First-principles data

Pb8S6SeTe [R-3m, No. 166], under uniaxial strain of -0.5% in the [0001] direction / PET-OMAD-S (machine-learned potential) / mean atomic volume: 26.9 Å³/atom
TaMoPt2Se8 [P-6m2], +0.8% uniaxial strain along [1-100] / r2SCAN+rVV10 / mean atomic volume: 21.7 Å³/atom
HfTiO4 [C2/m, No. 12], ordered C2/m structure with 25% unlike-atom pairs / MACE-MPA-0 (machine-learned potential) / mean atomic volume: 13.1 Å³/atom
PrBi2O4I [P4/mmm] / SevenNet-l3i5 (machine-learned potential) / mean atomic volume: 19.9 Å³/atom; vs experimental value: volume = 18.94 Å³/atom (diffraction)
CoPtNi2Si4 [Pm, No. 6] / r²SCAN / mean atomic volume: 12.6 Å³/atom
NiFe [R-3m, No. 166] / GGA-PBEsol / mean atomic volume: 10.9 Å³/atom; vs experimental value: NiFe (P4/mmm): volume = 11.49 Å³/atom (diffraction)
Fe3CoPd3Ni5 [Pmm2, No. 25] / EAM (force field) / mean atomic volume: 12.2 Å³/atom
zinc-blende AlAs [F-43m], -0.75% uniaxial strain along [111] / GGA-PBEsol / mean atomic volume: 22.8 Å³/atom; vs experimental value: unstrained AlAs (F-43m): volume = 22.67 Å³/atom (diffraction)